First-principles data

HSE06@PBE gives Mg₂ZnO₃ [C2/m] a calculated max. energy gap near E_F of 4.651 eV and a calculated ε(lowest unoccupied) − ε(highest occupied) of 4.651 eV.

HSE06@PBE gives a neutral missing F atom in cubic aluminium trifluoride (32-atom cell) a calculated max. energy gap near E_F of 6.171 eV, a calculated ε(lowest unoccupied) − ε(highest occupied) of 2.143 eV, a total magnetization of the cell of 1 Bohr magnetons and a maximum local spin moment of 0.097 Bohr magnetons. Measurements on undoped AlF3 (R-3c) find a band gap of 11.0 eV (approximate value).

DFT-PBEsol predicts that BaSi₆N₈O [Imm2] has a calculated max. energy gap near E_F of 4.240 eV and a calculated ε(lowest unoccupied) − ε(highest occupied) of 4.240 eV.

HSE06@PBE gives Bi₂Sb₂S₃Se₃ [Cm] a calculated max. energy gap near E_F of 0.693 eV and a calculated ε(lowest unoccupied) − ε(highest occupied) of 0.693 eV.

DFT-PBE gives ordered Sn₀.₇₅Ge₀.₂₅O₂ [Pmmm] a calculated max. energy gap near E_F of 0.828 eV and a calculated ε(lowest unoccupied) − ε(highest occupied) of 0.828 eV.

hybrid DFT (HSE06) predicts that a Cl dopant on an O site (site 6 of 6) in Ba₂SrTi₃O₉ [P4mm] (11.1% Cl) has a calculated max. energy gap near E_F of 1.181 eV and a calculated ε(lowest unoccupied) − ε(highest occupied) of 0.000 eV.

B3LYP gives Al4Se3S [P3m1] (under +3% of biaxial strain in the (0001) plane) a calculated max. energy gap near E_F of 2.377 eV and a calculated ε(lowest unoccupied) − ε(highest occupied) of 2.377 eV.

HSE06@PBE predicts that a neutral Sn vacancy (next to 3 S and 3 Se) in a sheet of Sn3S4Se2 (27-atom cell) has a calculated max. energy gap near E_F of 1.568 eV and a calculated ε(lowest unoccupied) − ε(highest occupied) of 1.568 eV.

HSE06@PBE predicts that a P dopant on a Se site in a sheet of ordered InSe₀.₅S₀.₅ (1 in 9) has a calculated max. energy gap near E_F of 1.099 eV, a calculated ε(lowest unoccupied) − ε(highest occupied) of 0.909 eV, a total magnetization of the cell of 1 Bohr magnetons and a maximum local spin moment of 0.203 Bohr magnetons.

DFT-PBE predicts that Cd5HgS6 [Cm] has a calculated max. energy gap near E_F of 0.807 eV and a calculated ε(lowest unoccupied) − ε(highest occupied) of 0.807 eV.

DFT-PBE predicts that potassium lutetium sulfide [R3̄m] has a calculated max. energy gap near E_F of 2.348 eV and a calculated ε(lowest unoccupied) − ε(highest occupied) of 2.348 eV. As measured, it has an optical gap of 4.03 eV (at room temperature, by photoluminescence excitation, on Eu-doped single-crystalline platelets).

DFT-PBE predicts that a neutral interstitial F atom in InVC₂ [R3m] (28-atom cell) has a calculated max. energy gap near E_F of 0.842 eV and a calculated ε(lowest unoccupied) − ε(highest occupied) of 0.000 eV.